Computed values

## Au3 La2 Pd2 (space group C2/m, No. 12)
PET-OMAD-S (machine-learned potential) results
E_form: -0.76 eV/atom

## Cr2 Pt1 Ru1 (space group Pmmm, No. 47)
OFR2 results
electronic density of states near the Fermi level (within about 0.4 eV): 1.096 states/eV per atom

## Bi3 S3 Sb1 (space group P2_1/m, No. 11)
DFT (LDA) results
hole effective mass m_h* harmonically averaged over directions: 0.382 mₑ

## InGeP (space group P63mc)
hybrid DFT (HSE06) results
electronic density of states near the Fermi level (within about 0.2 eV): 0.333 states/eV per atom

## Cu1 Hf1 Zn1 (space group P-62m, No. 189)
DFT (r2SCAN) results
calculated E_gap: 0.00 eV

## Au4ZnCdO8 (space group F-43m)
DFT-PBEsol results
remark: doubtful: the cells may be in different spin or electronic states, so their differences needn't come from the stated change
electronic density of states near the Fermi level (within about 0.4 eV): 0.863 states/eV per atom

## Cu3 S4 Sb1 (space group P-43m, No. 215)
DFT (r2SCAN) results
electronic density of states near the Fermi level (within about 0.2 eV): 0.170 states/eV per atom

## body-centered cubic Nb, (110) in-plane biaxial strain of -1.6%
MACE-MPA-0 (machine-learned potential) results
strain-induced change in total energy: 0.508 meV per atom
mean biaxial stress (tension positive): -0.440 GPa

## Ga3 S1 Se3 (space group R-3m, No. 166)
DFT (LDA) results
bulk modulus: 72 GPa

## Ni7 Pd1 Si8 (space group Cm, No. 8)
DFT-PBEsol results
mean atomic volume: 12.2 Å³/atom

## stannite-type Cu2CdSnTe4, (110) in-plane biaxial strain of -2.4%
BEEF-vdW results
strain-induced change in total energy: 8.297 meV per atom
mean biaxial stress (tension positive): -1.742 GPa

## C18H12N4 (space group P-1, No. 2)
rVV10 results
remark: doubtful
hole effective mass m_h* harmonically averaged over directions: 0.756 mₑ

## Rh7 Zn1 (space group Fm-3m, No. 225)
v2-sregTM results
remark: doubtful
electronic density of states near the Fermi level (within about 0.2 eV): 1.165 states/eV per atom

## Al2 Ba1 O6 Ti1 (space group R-3, No. 148), ordered, space group R-3, 33% unlike pairs
hybrid DFT (HSE06) results
ρ: 4.055 g/cm^3
mean nearest-neighbour distance: 1.927 Å
lattice constant a: 4.980 Å
lattice parameter c: 38.34 Å

## Ge2 Mo1 Ta1 Ti2 (space group Pmc2_1, No. 26)
DFT (r2SCAN) results
mean atomic volume: 16.3 Å³/atom

## Co1 Cs1 H6 Hg1 (space group P312, No. 149), under 3 GPa
DFT (r2SCAN) results
electron effective mass m*: 1.05 mₑ

## Cu2 In1 O4 Sc1 (space group R-3m, No. 166)
hybrid DFT (HSE06) results
bulk modulus: 143 GPa

## chalcopyrite CdGeAs2 (space group I-42d, No. 122), (110) in-plane biaxial strain of +1.5%
DFT (r2SCAN) results
strain-induced change in total energy: 3.911 meV per atom
mean biaxial stress (tension positive): 1.678 GPa

## Ni1 Rh1 Ru4 (space group P3m1, No. 156), under 7.5 GPa
r2SCAN+rVV10 results
electronic density of states near the Fermi level (within about 0.2 eV): 0.935 states/eV per atom

## ilmenite-type ZnSnO3 (space group R-3, No. 148)
M05-2X results
calculated E_gap: 7.05 eV
lab value: optical gap 3.7 eV (at an unstated temperature, by optical absorption)

## O3 Rb1 Ru1 (space group P2_1/c, No. 14)
DFT (r2SCAN) results
remark: not the ground state; doubtful: it includes the strain energy of another functional's geometry
E_form: -1.39 eV/atom

## Cd1 Mn1 P1 Sr1 (space group P4/nmm, No. 129)
DFT (r2SCAN) results
ρ: 4.874 g/cm^3
mean nearest-neighbour distance: 2.761 Å
lattice constant a: 4.072 Å
lattice parameter c: 11.75 Å
mean distance between the cadmium site and the 4 closest atoms: 2.879 Å

## Ag1 Au5 Co1 (space group R3m, No. 160), moments aligned ferromagnetically
DFT-PBEsol results
mean atomic volume: 16.1 Å³/atom

## BaTl2O4 (space group Cmcm), +1.5% uniaxial strain along [001], other dimensions held
PET-OMAD-S (machine-learned potential) results
strain-induced change in total energy: 1.737 meV per atom
uniaxial stress (+ tensile, − compressive): 2.340 GPa